SevenNet-l3i5 (machine-learned potential) run on orthorhombic YAlPb (Cmcm, #63) (remark: doubtful: it relaxed to a cell whose proportions differ from the given one's by over 8%) finished: Voigt–Reuss–Hill shear modulus = 17.57 GPa, Hill-averaged Young's modulus = 48.22 GPa, isotropic Poisson ratio (VRH) = 0.372, longitudinal wave velocity of the polycrystalline aggregate = 3.528 km/s, transverse sound velocity vt of the polycrystalline aggregate = 1.590 km/s, elastic-constant Debye temperature TD = 180.8 K
SevenNet-l3i5 (machine-learned potential) run on tetragonal LaCo2C2 (I4/mmm, #139) (remark: without LO-TO splitting) finished: highest phonon wavenumber at q = 0 (without LO–TO splitting) = 524 cm⁻¹
PW91 run on cubic Mg2Pb (magnesium plumbide) (Fm-3m, #225) finished: mean density of states in a window of roughly ±0.2 eV centred on EF = 0.091 states/eV per atom
DFT (LDA) run on rhombohedral Pb3AsPO8 (R3m, #160), at 8 GPa finished: lattice constant a = 5.341 Å, unit-cell parameter c = 19.75 Å, ρ = 8.736 g/cm³, avg. NN distance rNN = 1.796 Å, minimum distance from O to its nearest neighbors = 1.534 Å, maximum first-shell O–neighbour separation r_max = 1.690 Å
DFT (LDA) run on trigonal GaAlAsSb (P3m1, #156), -0.8% uniaxial strain along [0001] finished: lowest zone-centre optic mode frequency (negative when imaginary) = 49.06 cm⁻¹
DFT-PBE run on rock-salt RbH (Fm-3m) (remark: without LO-TO splitting) finished: highest phonon wavenumber at q = 0 (without LO–TO splitting) = 395 cm⁻¹
DFT-PBEsol run on rhombohedral Li2TaNbO6 (R3, #146), -2% biaxial strain in the (0001) plane finished: strain component in the direction normal to (0001) = 1.275 %
DFT-PBEsol run on tetragonal GeSnO4 (P-4m2, #115) finished: lattice constant a = 3.389 Å, unit-cell parameter c = 5.560 Å, ρ = 6.639 g/cm³, avg. NN distance rNN = 1.926 Å
DFT-PBEsol run on monoclinic TaVO5 (P21/m, #11), -2% uniaxial strain along [100] finished: atomic volume = 12.6 Å³ per atom; vs observed: unstrained TaVO5 (Pnma): volume 16.19 Å³/atom (diffraction)
SCAN run on RhCu (P-6m2) (remark: doubtful) finished: total magnetic moment per atom = 0.24 μB/atom
DFT-r2SCAN run on cubic SiSn (Fm-3m, #225) finished: E_form = 0.43 eV atom⁻¹
DFT-PBEsol run on cubic TaSTe (F-43m, #216) finished: atomic volume = 23.7 Å³ per atom
DFT-r2SCAN run on Ru (Fm-3m) finished: bulk modulus B0 = 334 GPa; vs observed: Ru (hexagonal, P63/mmc): bulk modulus 321 GPa
PET-MAD-S 1.6 (machine-learned potential) run on WAlN2 (P3m1) finished: bulk modulus B0 = 307 GPa
PBE+D3(BJ) run on rhombohedral Bi2Te2S (R-3m, #166) finished: lowest zone-centre optic mode frequency (negative when imaginary) = 40.83 cm⁻¹
DFT (LDA) run on trigonal NbSn2S3Se3 (P3m1, #156), -4.5% biaxial strain in the (0001) plane, other dimensions held finished: electronic DOS g(EF) = 0.240 states/eV per atom
HSE06@PBE run on monoclinic Mg3CdZn2O6 (Cm, #8), +2.4% biaxial strain in the (001) plane finished: calculated bandgap energy = 3.16 eV
SevenNet-l3i5 (machine-learned potential) run on SnSi2Ge3 (P3m1), -0.5% uniaxial strain along [0001] finished: lowest zone-centre optic mode frequency (negative when imaginary) = 53.51 cm⁻¹
DFT (LDA) run on bct tin (I4/mmm, #139) finished: bulk modulus B0 = 55 GPa; vs observed: bulk modulus 56.65 GPa (body-centered tetragonal, high-pressure phase, extrapolated to zero pressure, diamond anvil XRD)
WC run on trigonal ReRu (P3m1, #156), +1.5% biaxial strain in the (0001) plane finished: mean density of states in a window of roughly ±0.2 eV centred on EF = 0.759 states/eV per atom
DFT-HSE06 run on Ba2ZrPbO6 (P4/mmm) finished: calculated min. direct gap = 2.796 eV
DFT-PBEsol run on Cs2HfI6 (Fm-3m), +3% biaxial strain in the (110) plane finished: ΔE vs. the undeformed cell = 4.764 meV/atom, average in-plane stress (tensile positive) = 0.550 GPa
DFT-PBEsol run on cubic SiO2 (silica) (P213, #198), +2.4% uniaxial strain along [110], other dimensions held finished: avg. NN distance rNN = 1.618 Å, minimum distance from O to its nearest neighbors = 1.616 Å, maximum first-shell O–neighbour separation r_max = 1.620 Å
GLLB-SC run on GeO2 (Ima2) finished: electron effective mass = 0.58 m_e